ReO3-type scandium fluoride was studied in vdW-DF3-opt2, where its elastic constant C33 equals 247 GPa, its elastic constant C44 equals 18.5 GPa and its elastic constant C66 equals 18.5 GPa.

3C-silicon carbide was studied in DFT-PBE, where its elastic constant C33 equals 383 GPa, its elastic constant C44 equals 239 GPa and its elastic constant C66 equals 239 GPa. Experiment gives SiC (F-43m) a C44 of 250 GPa (3C).

Within vdW-DF2, α-Ti (P63/mmc) is found to have an elastic constant C33 of 174 GPa, an elastic constant C44 of 38.5 GPa and an elastic constant C66 of 44.9 GPa. As measured, it has a C33 of 181 GPa (α (hcp), single crystal, 298 K), a C44 of 46.5 GPa (single crystal) and a C66 of 35.2 GPa (hexagonal, single crystal, 298 K).

alpha-NbO2 (I41/a) was studied in DFT-r2SCAN, where its elastic constant C33 equals 392 GPa, its elastic constant C44 equals 91.6 GPa and its elastic constant C66 equals 55.8 GPa. In the lab, it shows a C33 of 388 GPa (single crystal, 293 K), a C44 of 94 GPa (low-temperature phase (distorted rutile), single crystal, low temperature) and a C66 of 57 GPa (low-temperature phase (distorted rutile), single crystal, low temperature).

Cr2O3 (R-3c) was studied in rVV10, where its elastic constant C33 equals 320 GPa, its elastic constant C44 equals 138 GPa and its elastic constant C66 equals 89.9 GPa. In the lab, it shows a C33 of 362 GPa (single crystal) and a C44 of 159 GPa (single crystal).

fluorite europium(II) fluoride was studied in B3LYP, where its elastic constant C33 equals 117 GPa, its elastic constant C44 equals 28.8 GPa and its elastic constant C66 equals 28.8 GPa. As measured, it has a C44 of 31.7 GPa (fluorite, single crystal, 77 K, ultrasonic).

Within vdW-DF-cx, pyrochlore yttrium dititanate (Fd-3m, no. 227) is found to have an elastic constant C33 of 349 GPa, an elastic constant C44 of 102 GPa and an elastic constant C66 of 102 GPa. As measured, Y2Ti2O7 (Fd-3m) has a C44 of 97.18 GPa (single crystal, resonant ultrasound spectroscopy).

fluorite-type strontium chloride (Fm-3m, no. 225) was studied in DFT-HSE06, where its elastic constant C33 equals 70.6 GPa, its elastic constant C44 equals 9.3 GPa and its elastic constant C66 equals 9.3 GPa. Measurements on it find a C44 of 9.72 GPa.